hexagonal CaIn₂N₂ in P6₃/mmc, hexagonal
functional: DFT (r2SCAN)
bulk modulus B0: 107 GPa

tetragonal Hf₂Pd₂GaBi in P-4m2, tetragonal
functional: DFT (r2SCAN)
bulk modulus B0: 129 GPa

CoNiBeSi in F-43m
functional: DFT (r2SCAN)
bulk modulus B0: 219 GPa

triclinic Li₂SeO₄·H₂O in P1, triclinic
functional: DFT (r2SCAN)
bulk modulus B0: 35 GPa

PbGa2SiS6 in P1
functional: r²SCAN+rVV10
bulk modulus B0: 22 GPa

NaCaTi2VSiO10 in C2
functional: DFT (r2SCAN)
bulk modulus B0: 98 GPa

tetragonal Li₃TaS₄ in I-42m, tetragonal
functional: DFT (r2SCAN)
bulk modulus B0: 31 GPa

tetragonal FrUTaO₆ in P4₁, tetragonal
functional: DFT (r2SCAN)
bulk modulus B0: 83 GPa

omeiite (OsAs2) in Pnnm
functional: DFT (r2SCAN)
bulk modulus B0: 181 GPa

trigonal SrLa₄Ti₄O₁₅ in P3c1, trigonal
functional: DFT (r2SCAN)
bulk modulus B0: 163 GPa

rock salt SnTe in Fm-3m, cubic
functional: r²SCAN+rVV10
bulk modulus B0: 47 GPa
measured: bulk modulus 37.8 GPa (isotropic average of measured elastic constants)

orthorhombic Cr₂Fe₃B₄ in Immm, orthorhombic
functional: DFT (r2SCAN)
bulk modulus B0: 212 GPa

orthorhombic BaH₂SeI₂ in Pnma, orthorhombic
functional: DFT (r2SCAN)
bulk modulus B0: 13 GPa

rhombohedral ErNb₄C₅ in R-3m, rhombohedral
functional: DFT (r2SCAN)
bulk modulus B0: 272 GPa

tetragonal MgHfN₂ in I4₁/amd, tetragonal
functional: DFT (r2SCAN)
bulk modulus B0: 206 GPa

trigonal NbNi₅Ga₄ in P-3m1, trigonal
functional: DFT (r2SCAN)
bulk modulus B0: 184 GPa

G-La₂Si₂O₇
functional: DFT (r2SCAN)
bulk modulus B0: 88 GPa

SrBeF4 in I41/a
functional: DFT (r2SCAN)
bulk modulus B0: 82 GPa

orthorhombic Ho₂ScTaO₇ in Imma, orthorhombic
functional: DFT (r2SCAN)
bulk modulus B0: 184 GPa

NaBiO3 in Pnma
functional: DFT (r2SCAN)
bulk modulus B0: 104 GPa

α-Pb3V2O8 in C2
functional: r²SCAN+rVV10
bulk modulus B0: 50 GPa

cubic Nb₁₂SnGeSb₂ in Fm-3, cubic
functional: DFT (r2SCAN)
bulk modulus B0: 178 GPa

orthorhombic K₃PS₄ in Pnma, orthorhombic
functional: r²SCAN+rVV10
bulk modulus B0: 22 GPa

orthorhombic KOCN in Ima2, orthorhombic
functional: DFT (r2SCAN)
bulk modulus B0: 25 GPa

orthorhombic Tl₃PO₄ in Imm2, orthorhombic
functional: r²SCAN+rVV10
bulk modulus B0: 40 GPa

tetragonal LiMgIn₅ in P4/mmm, tetragonal
functional: DFT (r2SCAN)
bulk modulus B0: 38 GPa

orthorhombic MoMn₂B in Cmcm, orthorhombic
functional: DFT (r2SCAN)
bulk modulus B0: 179 GPa

M'-fergusonite HoTaO₄
functional: DFT (r2SCAN)
bulk modulus B0: 164 GPa